First-principles data

At the r²SCAN level, Cd₄Zn₂STe₅ (space group P1, #1) shows a calculated width of the largest electronic gap close to EF of 1.069 eV and a calculated E_LUMO − E_HOMO of 1.069 eV.
At the RS-DDH level, a Mg substitutional on Be in Sr₃BeN₂O (space group P4/mmm, #123) (1 in 4) shows a calculated width of the largest electronic gap close to EF of 1.975 eV and a calculated E_LUMO − E_HOMO of 1.975 eV.
At the MN15 level, a Cu substitutional on Sc (site 2 of 3) in B-type Sc₂O₃ (space group C2/m, #12) (1 in 12) (remark: doubtful) shows a calculated width of the largest electronic gap close to EF of 4.300 eV. In experiments on undoped Sc2O3 (Ia-3), the band gap is 5.7 eV.
At the PBE0@PBE level, a neutral Se-on-Sn antisite (next to 4 Se) in ZrSnSe2S2 (space group P-4) (24-atom cell) shows a calculated width of the largest electronic gap close to EF of 2.115 eV and a calculated E_LUMO − E_HOMO of 2.115 eV.
At the HSE06 level, a Cu substitutional on Mg (site 2 of 2) in Mg₃CdZn₂O₆ (space group P4̄m2, #115) (1 in 12) shows a calculated width of the largest electronic gap close to EF of 2.529 eV, a calculated E_LUMO − E_HOMO of 2.529 eV, a total magnetic moment per cell of 1 μB and a highest spin moment of any atom of 0.778 μB.
According to LC-ωPBE, CaV₂O₆ (space group C2/m, #12) has a calculated width of the largest electronic gap close to EF of 10.06 eV and a calculated E_LUMO − E_HOMO of 10.06 eV.
At the HSE06+D3(BJ) level, a Sb substitutional on Zr in Hf₂ZrS₂Se₄ (space group P3̄m1, #164) (1 in 4) shows a calculated width of the largest electronic gap close to EF of 0.628 eV.
At the LAK level, a Br substitutional on O (site 1 of 2) in NiB₂O₄ (space group C2/c, #15) (12.5% Br) (remark: not the ground state) shows a calculated width of the largest electronic gap close to EF of 1.825 eV and a calculated E_LUMO − E_HOMO of 1.825 eV.
According to HSE06, a Pb substitutional on Ag in Y₃Ag₃SnSe₈ (space group R3̄m, #166) (1 in 6) has a calculated width of the largest electronic gap close to EF of 0.831 eV and a calculated E_LUMO − E_HOMO of 0.000 eV.
According to MS1, an I substitutional on S in InS (space group Pnnm, #58) (1 in 16) has a calculated width of the largest electronic gap close to EF of 1.175 eV and a calculated E_LUMO − E_HOMO of 0.000 eV. In experiments on undoped InS (Pnnm), the band gap is 1.9 eV (single crystal, 300 K, optical measurements).
At the HSE06 level, a neutral P-site vacancy in CrVO4-type AlPO₄ (48-atom cell) shows a calculated width of the largest electronic gap close to EF of 3.344 eV, a calculated E_LUMO − E_HOMO of 2.813 eV, a total magnetic moment per cell of 5 μB and a highest spin moment of any atom of 1.286 μB. In experiments on undoped AlPO4 (phase not stated), the optical gap is 8.1 eV.
At the r²SCAN level, a Cu substitutional on Cd (next to 3 S and 1 Se) in MgCd₃S₃Se (space group P1, #1) (1 in 12) shows a calculated width of the largest electronic gap close to EF of 1.286 eV and a calculated E_LUMO − E_HOMO of 0.113 eV.
According to DD-RSH-CAM, a Ru substitutional on Cd in ilmenite CdSnO₃ (space group R3̄, #148) (1 in 8) has a calculated width of the largest electronic gap close to EF of 2.369 eV, a calculated E_LUMO − E_HOMO of 1.389 eV, a total magnetic moment per cell of 0.000 μB and a highest spin moment of any atom of 0.000 μB. As measured, undoped CdSnO3 (ilmenite, R-3) has a band gap of 3.07 eV.
At the GW (G0W0@r²SCAN) level, Mo₂SSe₂Te (space group P3m1, #156) shows a calculated width of the largest electronic gap close to EF of 0.891 eV and a calculated E_LUMO − E_HOMO of 0.891 eV.
According to HSE06, a Ta substitutional on Ag in AgAlS₂ (space group P3m1, #156) (1 in 9) has a calculated width of the largest electronic gap close to EF of 1.086 eV, a calculated E_LUMO − E_HOMO of 0.000 eV, a total magnetic moment per cell of 4 μB and a highest spin moment of any atom of 1.559 μB. Measurements on undoped AgAlS2 (chalcopyrite, I-42d) find a band gap of 3.13 eV.
According to HSE06, a neutral Ga-site vacancy in Na₂Ga₂GeS₆ (space group Fdd2, #43) (44-atom cell) has a calculated width of the largest electronic gap close to EF of 1.677 eV, a calculated E_LUMO − E_HOMO of 1.677 eV, a total magnetic moment per cell of 1 μB and a highest spin moment of any atom of 0.371 μB. Measurements on undoped Na2Ga2GeS6 (orthorhombic, Fdd2) find a band gap of 3.29 eV.
At the LC-ωPBE level, In₂Al₃N₅ (space group C2, #5) shows a calculated width of the largest electronic gap close to EF of 8.490 eV and a calculated E_LUMO − E_HOMO of 8.490 eV.
According to DD-RSH-CAM, Ca3Al2P4 (space group C2/c) has a calculated width of the largest electronic gap close to EF of 2.079 eV and a calculated E_LUMO − E_HOMO of 2.079 eV.
According to r²SCAN-L, a Zn substitutional on Ga (next to 4 As) in GaAlAsSb (space group R3m, #160) (1 in 8) has a calculated width of the largest electronic gap close to EF of 0.398 eV and a calculated E_LUMO − E_HOMO of 0.000 eV.
At the RS-DDH level, a Cl substitutional on I in SrAcO₂I (space group I4mm, #107) (20% Cl) shows a calculated width of the largest electronic gap close to EF of 4.863 eV and a calculated E_LUMO − E_HOMO of 4.863 eV.
According to HSE06, a Se substitutional on Br (3-fold site) in Cs₃Li₂Br₅ (space group Cm, #8) (1 in 15) has a calculated width of the largest electronic gap close to EF of 2.804 eV, a calculated E_LUMO − E_HOMO of 1.700 eV, a total magnetic moment per cell of 1 μB and a highest spin moment of any atom of 0.586 μB.
According to SOGGA, CsH (space group P6̄m2, #187) has a calculated width of the largest electronic gap close to EF of 2.435 eV and a calculated E_LUMO − E_HOMO of 2.435 eV. In experiments on CsH (Fm-3m), the band gap is 4.4 eV (at zero pressure).
At the vdW-DF-cx level, a Na substitutional on Ba in Ba₂CaS₃ (space group P3̄m1, #164) (1 in 8) (remark: doubtful: the moment doesn't fit the electron count, so bands are partly filled on this k-mesh) shows a calculated width of the largest electronic gap close to EF of 2.245 eV and a calculated E_LUMO − E_HOMO of 0.000 eV.
At the r²SCAN level, a neutral Y vacancy in BaYF5 (space group P4/mmm) (28-atom cell) shows a calculated width of the largest electronic gap close to EF of 7.335 eV and a calculated E_LUMO − E_HOMO of 0.000 eV.
At the HSE06 level, B₅SbAs₄ (space group R3m, #160) shows a calculated width of the largest electronic gap close to EF of 1.282 eV and a calculated E_LUMO − E_HOMO of 1.282 eV.
According to BLYP, a Mn substitutional on Li (6-fold site) in Li₄NCl (space group C2/m, #12) (under -1.5% of biaxial strain in the (10-10) plane (on the ordered crystal's own axes), 1 in 16) (remark: doubtful) has a calculated width of the largest electronic gap close to EF of 0.514 eV.
According to HSE06, P substituting for O (4-fold site) in ZnGeO3 (space group Pnma) (1 in 24) has a calculated width of the largest electronic gap close to EF of 1.685 eV, a calculated E_LUMO − E_HOMO of 1.685 eV, a total magnetic moment per cell of 1 μB and a highest spin moment of any atom of 0.368 μB.
According to HSE06, a neutral interstitial H atom in Han purple (BaCuSi₂O₆) (space group I4/mmm, #139) (40-atom cell) (remark: doubtful) has a calculated width of the largest electronic gap close to EF of 2.453 eV.
According to optPBE-vdW, RbCuCl₃ (space group I4/mmm, #139) has a calculated width of the largest electronic gap close to EF of 2.681 eV and a calculated E_LUMO − E_HOMO of 0.000 eV.
According to HISS, Mg₃Zn₅S₅Te₃ (space group P3m1, #156) has a calculated width of the largest electronic gap close to EF of 1.699 eV and a calculated E_LUMO − E_HOMO of 1.699 eV.
According to HSE06, a neutral native Cs interstitial in CsLiTeCl₆ (space group P312, #149) (27-atom cell) has a calculated width of the largest electronic gap close to EF of 2.905 eV, a calculated E_LUMO − E_HOMO of 0.234 eV, a total magnetic moment per cell of 1 μB and a highest spin moment of any atom of 0.142 μB.
At the OFR2 level, Bi₃Sb₉Se₁₀Cl₂Te₆ (space group P1, #1) (middle pair) shows a calculated width of the largest electronic gap close to EF of 0.291 eV and a calculated E_LUMO − E_HOMO of 0.000 eV.